DFT results

1. NaSrP in P-62m, #189: r²SCAN elastic shear modulus 32 GPa, elastic modulus 75 GPa
2. BaNi<sub>8</sub>Al<sub>10</sub> in P4/mmm, #123: r²SCAN mean atomic volume 15 A^3/atom
3. Cu<sub>2</sub>HgSiSe<sub>2</sub>S<sub>2</sub> in C2, #5: HSE calculated VBM–CBM gap 1.2 eV
4. Sc3RhS6 in R3: r2SCAN+rVV10 bulk modulus B 99 GPa
5. Hg2Ta2O7 in Fd-3m: HSE calculated direct band gap 2.68 eV
6. Sr5GaO2 in Cmmm, (001) surface: r²SCAN surface energy γ 0.4 J/m^2
7. Cu<sub>2</sub>Al<sub>2</sub>Te<sub>3</sub>S in C2, #5, (11-1) slab: r2SCAN+rVV10 surface energy γ 0.5 J/m^2
8. Ti4CuGa7Al4 in Immm, (111) surface: r²SCAN surface energy γ 1.1 J/m^2
9. Na<sub>3</sub>Sr<sub>2</sub>SbO<sub>6</sub> in Fddd, #70: HSE calculated direct band gap 4.42 eV, bandgap calculated with spin–orbit coupling (SOC) 4.35 eV
10. BiCuO2 in P21/m: r²SCAN heat of formation -1.0 eV/atom
11. YCu<sub>4</sub>Al<sub>8</sub> in I4/mmm, #139, (111) slab: r²SCAN surface energy γ 1.3 J/m^2
12. Hf16Ni31CdAl16 in I-43m: r²SCAN crystal density 9.71 g cm⁻³, energy relative to competing phases 40 meV atom⁻¹, cohesion energy 5.36 eV/atom, DOS at E<sub>F</sub> 0.69 per eV per atom
13. SrTiV<sub>2</sub>O<sub>8</sub> in C2/m, #12: r²SCAN heat of formation -3.0 eV/atom
14. PaV<sub>2</sub>Si<sub>2</sub>C in P4/mmm, #123: r²SCAN magnetic moment 0.0 μ_B/atom
15. Na<sub>2</sub>GeSe<sub>3</sub> in P2<sub>1</sub>/c, #14: r2SCAN+rVV10 self-trapping energy for holes 0.04 eV, STH level depth 0.47 eV
16. RbSb in P21/c: r2SCAN+rVV10 heat of formation -0.6 eV/atom [experiment: RbSb (P212121): formation enthalpy -100 kJ/mol (298.15 K, National Bureau of Standards selected value)]
17. RbKPbSnBr<sub>2</sub>Cl<sub>4</sub> in P2<sub>1</sub>/m, #11, (001) slab: r2SCAN+rVV10 ionization potential (IP) 6.5 eV
18. PdB2O4 in I-42d: r2SCAN+rVV10 bulk modulus B 209 GPa
19. RuPt<sub>2</sub>Au<sub>2</sub> in R-3m, #166, (0001) slab, slab: large: r²SCAN r2SCAN-calculated hydrogen adsorption energy ΔE_H 0.21 eV, energy of adsorption of OOH (r²SCAN meta-GGA) 4.64 eV, r²SCAN adsorption energy difference ΔE_H − ΔE_OOH -4.44 eV
20. VPt<sub>8</sub> in I4/mmm, #139: r²SCAN crystal density 19.85 g cm⁻³, energy relative to competing phases -31 meV atom⁻¹, cohesion energy 5.86 eV/atom, DOS at E<sub>F</sub> 1.05 per eV per atom
21. Tb<sub>2</sub>FeSi<sub>2</sub> in C2/m, #12, compare: elements: LDA (remark: 4f moments left out) maximum atomic moment m<sub>max</sub> within the LDA 0.00 Bohr magnetons
22. V3N2 in R-3c: r²SCAN elastic shear modulus 137 GPa, elastic modulus 357 GPa
23. LaAl3 in P63/mmc, (11-24) surface: r²SCAN vacuum work function 3.5 eV
24. MgAuGa in Pnma, #62: r²SCAN elastic shear modulus 27 GPa, elastic modulus 73 GPa
25. CeTh<sub>3</sub>O<sub>8</sub> in R-3m, #166: r2SCAN (on a learned potential's structures, which DFT didn't relax again where its forces were small, with any size correction from that potential's own relaxations) (remark: here with no correction for the supercell's size) migration energy E<sub>m</sub> of Cu_i along the easiest route 2.41 eV
26. Zn<sub>4</sub>GaAl<sub>5</sub>S<sub>12</sub> in P3m1, #156, (0001) slab: r²SCAN surface energy γ 0.2 J/m^2
27. CaGaAlTe4 in I-4: HSE calculated VBM–CBM gap 2.5 eV
28. Mn<sub>11</sub>NiP<sub>23</sub>N in P1, #1: r²SCAN largest local moment 2.68 Bohr magnetons, μ_0M_s 0.00 T, absolute value of the spin polarization at E<sub>F</sub> 0.00 %, energy by which FM order is favored over the best competing order -48.5 meV per magnetic atom
29. Li3V(SO4)3 in P-1: HSE calculated direct band gap 3.19 eV
30. B<sub>2</sub>S<sub>3</sub> (diboron trisulfide) in Cc, #9: r²SCAN crystal density 2.75 g cm⁻³, energy relative to competing phases 80 meV atom⁻¹, cohesion energy 4.67 eV/atom [experiment: B2S3 (monoclinic, P21/c): density 1.95 g/cm³ (directly measured density); B2S3 (phase not stated): cohesive energy 4.4 eV per atom (heats of formation)]
31. Ra<sub>2</sub>ZrTaO<sub>6</sub> in R-3m, #166: r²SCAN heat of formation -3.3 eV/atom
32. GdAsO<sub>4</sub> (gadolinium orthoarsenate) in I4<sub>1</sub>/a, #88: r²SCAN elastic shear modulus 71 GPa, elastic modulus 184 GPa